Crystal & Symmetry & Case & observed & Functional & Remark & Result \\
\hline
Zn$_3$BeN$_2$O & P4/mmm & - & - & HSE & - & elastic constant C33 285.3 GPa; elastic constant C44 32.58 GPa; Poisson's ratio (Hill average) 0.365; longitudinal speed of sound in a polycrystal 6.099 km/s; transverse speed of sound in a polycrystal 2.814 km/s; elastic Debye temperature 435.6 K \\
In$_6$WO$_{12}$ & R-3 & +2.4% biaxial strain in the (10-10) plane & unstrained In6WO12 (R-3): volume 12.19 Å³/atom (diffraction) & GGA-PBEsol & - & volume 12.6 Å³/atom \\
D022 VAl$_3$ & - & - & - & PET-OMat-S (machine-learned potential) & - & elastic constant C44 94.73 GPa; Poisson's ratio (Hill average) 0.204; longitudinal speed of sound in a polycrystal 8.022 km/s; transverse speed of sound in a polycrystal 4.890 km/s; elastic Debye temperature 656.2 K \\
TaCdI$_4$ & C2/m & - & - & r2SCAN+D3(BJ) & doubtful: the cells may be in different spin or electronic states, so their differences needn't come from the stated change & density 6.520 g/cm³; mean distance to the nearest neighbour 2.838 Å; lattice constant a 14.84 Å; lattice constant b 3.855 Å; lattice constant c 7.962 Å; β of the conventional cell 116.4 ° \\
Ir7Pb & Fm-3m & - & - & r2SCAN+rVV10 & doubtful: it includes the strain energy of another functional's geometry & energy of formation 0.22 eV/atom \\
GaAl3B2N6 & P3m1 & at 10 GPa & - & r²SCAN & - & hole mass (harmonic mean over directions) 0.832 m_e \\
ScTa$_6$Nb$_2$ & P-3m1 & +1% uniaxial strain along [11-20] & - & GGA-PBEsol & - & volume 18.1 Å³/atom \\
Sc3ZnO & Cmcm & - & - & HSE & - & energy of formation -1.43 eV/atom \\